- tetragonal FePt₂Ni [P4/mmm], +2.4% uniaxial strain along [001]: MACE-MPA-0 (machine-learned potential) mean atomic volume 13.9 Å^3/atom
- tetragonal Cu (copper) [I4/mmm]: EAM (force field) (remark: doubtful: it relaxed to a cell whose proportions differ from the given one's by over 8%) mean atomic volume 12.2 Å^3/atom [measured: Cu (Fm-3m): volume 11.50 Å³/atom (diffraction)]
- cubic Hf₄C₃N [Pm3̄m]: LAK density of electronic states g(E) within roughly 0.2 eV on either side of the Fermi level 0.141 states/eV per atom
- GeBiSbTe₄, isolated sheet: HSE06 calculated bandgap 1.22 eV
- orthorhombic Cu₂CoSnS₄ (CCoTS) [Fmm2]: r²SCAN magnetic moment per atom 0.00 μB per atom
- monoclinic SnGe₂Si₃N₈ [Pm], +1.2% biaxial strain in the (001) plane: GLLB-SC (remark: doubtful) hole conductivity effective mass (directional harmonic mean) 1.733 m_0
- calcite-type nitrate of soda, at 3 GPa: LDA calculated bandgap 3.05 eV
- cubic Sr₂SnTiO₆ [Fm3̄m]: PBE calculated E_g (direct) 3.091 eV
- tetragonal Hf₄Mn₄P₇ [I4/mmm]: PBE lattice constant a 12.68 Å, c lattice constant 5.085 Å
- rhombohedral LaScB₂Te₆ [R3̄]: SCAN hole conductivity effective mass (directional harmonic mean) 0.398 m_0
- TiN (titanium mononitride), +2% uniaxial strain along [001], other dimensions held: GFN1-xTB (tight binding) frequency of the lowest Γ-point optical mode (negative values denote imaginary frequencies) 241.1 cm⁻¹
- cubic TlHg₃ [Pm3̄m], on the lattice of MgHg3: r²SCAN density of electronic states g(E) within roughly 0.2 eV on either side of the Fermi level 0.244 states/eV per atom
- monoclinic Mg₄CdNiO₆ [P2/m]: LDA largest local magnetic moment (spin contribution) 1.510 μB
- Al4P2AsSb [Pmm2]: LDA calculated E_g (direct) 0.631 eV
- rhombohedral MgCdSn₂O₆ [R3], +4.5% uniaxial strain along [0001], other dimensions held: PBEsol calculated bandgap 1.56 eV
- In4NSb3 [P3m1]: SCAN calculated bandgap 0.00 eV
- tetragonal TiVO₄ [I4̄m2], at 4 GPa: PBEsol lattice constant a 3.737 Å, c lattice constant 9.162 Å, ρ 4.226 g/cm³, mean nearest-neighbour distance 1.899 Å, minimum first-shell coordination distance d_min of O 1.892 Å, first-shell O bond distance (max.) 1.994 Å
- trigonal InGa₄AlAs₆ [P3m1], -0.5% uniaxial strain along [0001]: PBEsol mean strain normal to the load axis 0.092 %
- rhombohedral AgInO₂ (silver indium oxide) [R3m]: PBE E_form -0.94 eV per atom
- Bi2S3, sheet: PBE0@PBE CBM depth below vacuum 4.90 eV
- trigonal Mn₂NiO₃ [P3̄m1]: PBE+U largest local magnetic moment (spin contribution) 4.487 μB
- trigonal Sn₃SiS₈ [P3̄m1], on the lattice of Sn3SiSe8: PBE+D3(BJ) electron band mass 0.22 m_0
- TaNbC2 [P4/mmm]: LDA E_form -0.65 eV per atom
- PbMnI4 [R-3m], -0.5% biaxial strain in the (0001) plane: LDA magnetic moment per atom 0.83 μB per atom